Simulation summary

At the DFT-PBE level, RuCu3 in Pmmm shows a density of 9.665 g/cm³, a mean distance to the nearest neighbour of 2.512 Å, a lattice constant a of 2.512 Å, a lattice constant b of 3.759 Å, a lattice constant c of 5.307 Å and a mean distance from the Ru site to its 12 nearest neighbours of 2.619 Å.

At the PET-OMat-S (machine-learned potential) level, orthorhombic Ir₃Co in Cmmm (+0.75% biaxial strain in the (001) plane) shows a volume of 14 Å³ per atom.

According to PBE+U, orthorhombic NiTl₂O₄ in Pnma has an energy of formation of -0.9 eV per atom.

According to DFT-r2SCAN, WMoO6 in Cmmm (at 5 GPa) has a lattice constant a of 7.323 Å, a lattice constant b of 12.69 Å, a lattice constant c of 7.549 Å, a density of 5.340 g/cm³, a mean distance to the nearest neighbour of 1.886 Å and a shortest distance from O to its first shell of neighbours of 1.881 Å.

At the PET-OMat-S (machine-learned potential) level, trigonal RuCoNiSi₆ in P3m1 (+2% uniaxial strain along [11-20]) shows a volume of 14 Å³ per atom.

According to DFT-PBEsol, monoclinic TaNbO₅ in P2/m (-0.75% biaxial strain in the (001) plane) has a lattice constant a of 6.742 Å, a lattice constant b of 3.826 Å, a lattice constant c of 7.693 Å, a density of 6.132 g/cm³, a mean distance to the nearest neighbour of 1.916 Å and a shortest distance from O to its first shell of neighbours of 1.860 Å.

According to rSCAN, YSc4AlN6 in Cm has a hole mass (harmonic mean over directions) of 0.368 m_e.

According to DFT-PBE, Ga2AlP3 in P3m1 (+1% biaxial strain in the (11-20) plane, other dimensions held) has a mean distance to the nearest neighbour of 2.395 Å, a shortest distance from Ga to its first shell of neighbours of 2.396 Å and a longest distance from Ga to its first shell of neighbours of 2.411 Å.

According to DFT-PBEsol, hexagonal Sn₆SiO₈ in P6₃mc (-2.4% biaxial strain in the (0001) plane) has an energy relative to the unstrained cell of 6.672 meV/atom and a mean in-plane stress, positive in tension of -2.380 GPa.

According to AM05, tetragonal Sr₂ZrTiO₆ in I4/m has a volume of 13 Å³ per atom.

Measurements on unstrained Sb2Te3 (rhombohedral, R-3m) find a highest zone-centre phonon of 165 cm⁻¹ (Raman spectroscopy). At the PET-OMat-S+D3(BJ) (machine-learned potential) level, rhombohedral Sb₂Te₃ in R3̄m (+3% uniaxial strain along [11-20]) (remark: without LO-TO splitting) shows a top optical phonon of 156 cm⁻¹.

According to HSEsol, Ti2GeSiO8 in C2/m has a calculated band gap of 2.6 eV.

At the DFT-PBE level, tetragonal MgHo₂Fe₂ in P4/mbm shows a volume of 21 Å³ per atom.

At the AM05 level, GeSiC2 in P3m1 (P3m1 order with 12% unlike pairs) (remark: doubtful: it includes the strain energy of another functional's geometry) shows an energy of formation of 0.1 eV per atom.

At the DFT-PBE level, tetragonal GaSc₄Al₂N₇ in I4mm shows a lattice constant a of 3.129 Å, a lattice constant c of 30.18 Å, a density of 4.514 g/cm³, a mean distance to the nearest neighbour of 2.075 Å, a shortest distance from N to its first shell of neighbours of 1.963 Å and a longest distance from N to its first shell of neighbours of 2.363 Å.

According to DFT-PBEsol, GaAl2Bi3 in P3m1 (remark: doubtful) has a density of states within about 0.2 eV of the Fermi level of 0.029 states/eV per atom.